FePt2Ni [P4/mmm, tetragonal], +2.4% uniaxial strain parallel to [001] by EAM (force field) -> volume 12.8 Å³ per atom
AuB3P3 [Pm] by SCAN (remark: doubtful: it includes the strain energy of another functional's geometry) -> formation energy from the elements 0.11 eV per atom
IrAu [Pm-3m] by SCAN -> average DOS within approximately ±0.2 eV of the Fermi level 1.424 states/eV per atom, mean Fermi velocity ⟨vF⟩ 3.995 10⁵ m/s, directionally averaged bare plasma frequency 7.859 eV, ρ0λ averaged over transport directions 4.745 10⁻¹⁶ Ω m²
BaSrRu2O6 [Amm2, orthorhombic], +1% uniaxial strain parallel to [001] by PW91 -> average DOS within approximately ±0.2 eV of the Fermi level 0.656 states/eV per atom
Cu2RhPt [P3m1] by optB88-vdW -> net magnetization 0.10 μB/atom
PtPdSi2 [Pmn21, orthorhombic], pressure: 3 GPa by r²SCAN -> average DOS within approximately ±0.2 eV of the Fermi level 0.220 states/eV per atom
Pb2SnSe2Te [I4mm, tetragonal] by PBE (remark: doubtful: the gap is so narrow that the bands may be inverted) -> reciprocal of the direction-averaged inverse hole effective mass 0.467 m_0
Ge2HfZrO6 [I4mm, tetragonal], pressure: 6 GPa by r²SCAN -> reciprocal of the direction-averaged inverse hole effective mass 0.684 m_0
CrFeB8 [P2/m, monoclinic], (001) biaxial strain, ε = -1.2% by PBE -> calculated band-gap energy 0.00 eV
MgZnSi2O6 [R3, rhombohedral] by PBEsol -> reciprocal of the direction-averaged inverse hole effective mass 2.194 m_0, modulus of rigidity (Hill average) 101.0 GPa, VRH Young's modulus 259.2 GPa, elastic constant C11 431.9 GPa, elastic constant C12 152.6 GPa
Zr3VC4 [Pm-3m, cubic] by PET-OMat-S (machine-learned potential) -> volume 12.1 Å³ per atom
TiMoN2 [Pmm2, orthorhombic] by PBEsol -> volume 9.7 Å³ per atom
Na2Co3P2Cl2 [C2/c, monoclinic] by PBEsol -> average DOS within approximately ±0.4 eV of the Fermi level 0.695 states/eV per atom
Sr3MgPtO6 [R-3c, rhombohedral], +1.6% uniaxial strain parallel to [1-100] by LDA (remark: doubtful: the differences between the cells may be largely numerical noise or rounding) -> reciprocal of the direction-averaged inverse hole effective mass 1.705 m_0
L11 NiCu [R-3m] by r²SCAN -> volume 10.8 Å³ per atom
B2Se3 [R-3c, rhombohedral] by HSE06@PBE -> calculated lowest direct bandgap 1.781 eV
Co3NiSi4 [R3] by WC -> average DOS within approximately ±0.2 eV of the Fermi level 0.400 states/eV per atom
SrCaHfIrO6 [I-4] by PBE -> average DOS within approximately ±0.2 eV of the Fermi level 0.406 states/eV per atom, spin polarization near the Fermi level -62.81 %, max. atomic spin moment ms 0.567 Bohr magnetons
GaGe2SbS5 [P3m1, trigonal] by HSEsol -> calculated band-gap energy 0.59 eV
NaAlH4 [P42/nmc] by MACE-MPA-0 (machine-learned potential) (remark: without LO-TO splitting) -> highest optical phonon frequency at Γ 1796 cm-1; vs experimental value: NaAlH4 (I41/a): highest zone-centre phonon 1762 cm⁻¹ (Raman)
Au7Ag3Sn2Bi3 [P3m1, trigonal], pressure: 3 GPa by optB88-vdW -> calculated band-gap energy 0.00 eV
Ni2Cu5 [R-3m, rhombohedral], (0001) biaxial strain, ε = +1.2% by MEAM (force field) -> volume 11.7 Å³ per atom
Ba2SrHfTi2O9 [Cmmm, orthorhombic], (001) biaxial strain, ε = +2% by r²SCAN -> volume 13.5 Å³ per atom
LiBeP [P4/nmm, tetragonal] by PBE -> formation energy from the elements -0.60 eV per atom
Te2GeO6 [P21/c] by PBE0@PBE -> calculated lowest direct bandgap 6.134 eV
Al4TeSe2S [R3m, rhombohedral] by LDA -> elastic constant C13 13.64 GPa, elastic constant C33 38.10 GPa, elastic constant C44 9.69 GPa, Poisson's ratio (Hill) 0.261
TlBiS2 [R-3m], +1.5% biaxial strain in the (0001) plane by WC -> E_strain 2.580 meV/atom, average in-plane stress (σxx + σyy)/2 (tensile > 0) 1.082 GPa
Ta2NbMoCo8 [P3m1, trigonal], (0001) biaxial strain, ε = +0.8% by PBE -> lattice strain Δd/d0 of the (0001) planes -0.603 %
BiNbC2 [P63mc, hexagonal], pressure: 0.5 GPa by HSE06+D3(BJ)-ATM -> calculated band-gap energy 0.62 eV
BeLa2Sb2Te [P-6m2, hexagonal], pressure: 3 GPa by PET-OMAD-S (machine-learned potential) -> volume 34.7 Å³ per atom
NaBiSe2 [R-3m], on the lattice of AgBiSe2 by HSE06@PBE -> calculated band-gap energy 1.53 eV
rocksalt TiN [Fm-3m, cubic] by optB88-vdW -> K0 283 GPa; vs experimental value: bulk modulus 282 GPa (powder, radial X-ray diffraction in a diamond-anvil cell at 54.7 degrees)